Computed values

tin disulfide, 2D sheet, two layers, turned 180°, S over S | HSE06+D3(BJ) | calculated band gap: 2.31 eV
VSnSe4 (P2/m) | DFT (r2SCAN) | calculated band gap: 0.00 eV
NaBiTeSe (P3m1), 1 + 1 superlattice | GW (G0W0@LDA) | calculated band gap: 1.46 eV
SnPbS2 (Pmn21), 2 + 2 superlattice | vdW-DF-cx | calculated band gap: 0.98 eV [lab value: SnPbS2 (Pnma): optical gap 1.05 eV]
GeBi2Te4, 2D sheet, two layers, parallel, Te over Te | GLLB-SC | calculated band gap: 1.55 eV
Ta2MoWCN (P2/m), 2 + 2 superlattice | SCAN | calculated band gap: 0.00 eV
lithium gallium selenide (P-3m1) | GW (G0W0@PBE) | calculated band gap: 1.36 eV [lab value: LiGaSe2 (Pna21): band gap 3.57 eV]
In2IBr (Amm2), 3 + 3 superlattice | DFT (PBEsol) | calculated band gap: 0.77 eV
titanium ditelluride, 2D sheet, two layers, parallel, Te over Te | DFT (LDA) | calculated band gap: 0.00 eV
wurtzite GaSb (P63mc) | hybrid DFT (HSE06) | calculated band gap: 0.57 eV [lab value: GaSb (P63mc): band gap 0.84 eV (nanostructure, monochromated valence EELS onset)]
Zn2SrBaN2F2 (P4mm), 1 + 1 superlattice | HSE06@PBE | calculated band gap: 2.33 eV
SnZrSrBaO6 (P4mm), 1 + 1 superlattice | LAK | calculated band gap: 3.68 eV
Bi2Se2Te, 2D sheet, two layers, parallel, Se over Se | HSE06@PBE | calculated band gap: 1.47 eV
AlInCdS4, 2D sheet, two layers, turned 180°, S over a deeper S | DFT (LDA) | calculated band gap: 0.61 eV
H2Cd2O2BrCl (P3m1), 3 + 3 superlattice | HSE06@PBE | calculated band gap: 2.75 eV
hafnium tetrachloride (P2/c) | HSE06@PBE | calculated band gap: 5.45 eV
lead bromide (P42/mnm) | GLLB-SC | calculated band gap: 4.42 eV [lab value: PbBr2 (Pnma): band gap 4.23 eV (from exciton spectrum)]
GeSb2Te4, sheet, two layers, turned 180°, Te over Te | HSEsol (remark: doubtful: the step to a band edge, which was taken from another method's bands, may not hold here) | calculated band gap: 0.00 eV
CsCl-type rubidium bromide | DFT (r2SCAN) | calculated band gap: 4.82 eV [lab value: RbBr (rocksalt, Fm-3m): band gap 7.4 eV]
Mo4S4Se3Te (Pm) | GW (G0W0@PBEsol) | calculated band gap: 1.07 eV
indium monosulfide, 2D sheet | hybrid DFT (HSE06) | calculated band gap: 2.78 eV
Ni2PtRuSi2Ge2 (P1), 2 + 2 superlattice | DFT (LDA) | calculated band gap: 0.00 eV
ZrTiN2 (C2/m) | DFT (PBEsol) | calculated band gap: 0.00 eV
bismuth telluride, 2D sheet, two layers, turned 180°, Te over Bi | HSE06@PBE | calculated band gap: 0.93 eV
GaInSSe, 2D sheet, two layers, turned 180°, Se over Ga | GLLB-SC | calculated band gap: 2.15 eV
BiSbSe2Te, 2D sheet | PBEsol+D3(BJ) | calculated band gap: 0.91 eV
NbSbTe8 (P422), 1 + 1 superlattice | DFT (PBE) | calculated band gap: 0.00 eV
VMoSSeTe2 (P3m1), 2 + 2 superlattice | DFT (PBE) | calculated band gap: 0.00 eV
zinc-blende aluminum phosphide (F-43m) | HSE06@PBE | calculated band gap: 2.31 eV [lab value: band gap 2.45 eV (zincblende, 298 K, indirect)]
Ru4NbTaTi2 (P4/mmm), 1 + 1 superlattice | rSCAN | calculated band gap: 0.00 eV
ReScCa2O6 (Fm-3m) | DFT (r2SCAN) | calculated band gap: 0.00 eV
ZrHfSiGeO8 (P2), 2 + 2 superlattice | DFT (PBEsol) | calculated band gap: 4.17 eV